Simulation summary

* CdLaYO4 (space group I4mm): DFT-LDA (remark: doubtful: it includes the strain energy of another functional's geometry) formation energy -2.54 eV per atom
* GaAlO3 (space group R3c), +1% uniaxial strain along [1-100], other dimensions held: DFT (r2SCAN) theoretical smallest direct gap 4.691 eV; vs lab value: GaAlO3 (alloy, R-3c): band gap = 6.45 eV (film, XPS energy-loss onset)
* BiMnO3 (space group R3c): rev-vdW-DF2 density 8.488 g/cm³, mean distance to the nearest neighbour 2.062 Å, lattice constant a 5.561 Å, lattice constant c 13.67 Å, shortest distance from Bi to another atom 2.379 Å; vs lab value: BiMnO3 (perovskite): density = 8.43 g/cm³ (from unit-cell volume)
* h-BN (space group P63/mmc), +0.8% uniaxial strain along [11-20]: non-SCC DFTB+LJ (tight binding) theoretical band gap 3.39 eV; vs lab value: unstrained BN (hexagonal, P63/mmc): band gap = 6.4 eV (approximate)
* Ga4TeSe2S (space group P3m1): PBE+D3(BJ) formation energy -0.50 eV per atom
* ruthenium (space group P63/mmc): DFT (PBE) mean distance to the nearest neighbour 2.681 Å, lattice constant a 2.705 Å, lattice constant c 8.716 Å, mean distance from the Ru site to its 12 nearest neighbours 2.693 Å
* ordered Zr0.5Ti0.5O2 (space group Cmmm), (001) in-plane biaxial strain of +2%: DFT (PBE) volume 12.2 Å³ per atom
* AlTaSe4 (space group P2/m), keeping the GaTaSe4 lattice: PBE+D3(BJ) mean distance to the nearest neighbour 2.546 Å, mean distance from the Al site to its 6 nearest neighbours 2.576 Å
* NbTaC2 (space group P4/mmm): DFT (PBE) volume 11.2 Å³ per atom
* GeBi2Se4 (space group R-3m): DFT-LDA density of states within about 0.2 eV of the Fermi level 0.442 states/eV per atom, shear modulus (Hill average) 18.48 GPa, Young's modulus (Hill average) 50.03 GPa, elastic constant C11 79.48 GPa, elastic constant C12 34.81 GPa, elastic constant C13 52.53 GPa
* In3PAsSb (space group P3m1): DFT-LDA (remark: doubtful) elastic constant C44 23.28 GPa, Poisson's ratio (Hill average) 0.311, Vickers hardness (empirical estimate) 3.709 GPa, longitudinal speed of sound in a polycrystal 4.023 km/s, transverse speed of sound in a polycrystal 2.108 km/s, elastic Debye temperature 229.4 K
* SrPd2As2 (space group I4/mmm): MACE-MPA-0 (machine-learned potential) volume 20.3 Å³ per atom
* Ga5AlP6 (space group C222), (001)-plane biaxial strain: +2.4%, cell clamped out of plane: DFT (r2SCAN) mean distance to the nearest neighbour 2.400 Å, shortest distance from Ga to its first shell of neighbours 2.399 Å, longest distance from Ga to its first shell of neighbours 2.402 Å
* chromium diselenide, nanosheet: hybrid DFT (HSE06) (remark: doubtful: this k-mesh is coarse for a metal) work function 6.52 eV
* silicon-III, (001) in-plane biaxial strain of +1.5%: DFT-LDA (remark: without LO-TO splitting) highest zone-center phonon 448 cm⁻¹; vs lab value: unstrained Si (Fd-3m): highest zone-centre phonon = 520 cm⁻¹ (Raman scattering)
* Tl2Y2S3O (space group Pm), (001) in-plane biaxial strain of -1%: DFT (PBE) hole mass (harmonic mean over directions) 0.434 m_e, energy relative to the unstrained cell 1.739 meV/atom, mean in-plane stress, positive in tension -1.112 GPa